Simulation summary

CsAuP (Cmce, orthorhombic) by r²SCAN+rVV10 => bulk modulus B 27 GPa
YAlSi (Cmcm, orthorhombic) by a learned potential, on a structure that the potential relaxed and DFT didn't => MLIP-relaxed volume (no DFT relaxation) 20.59 Å^3/atom, formation energy from a machine-learning potential on its own relaxed structure without DFT relaxation -0.448 eV atom⁻¹, ΔE_MLIP vs. competing phases (MLIP-relaxed, not DFT-relaxed) 224 meV/atom; vs lab value: volume 19.57 Å³/atom (diffraction)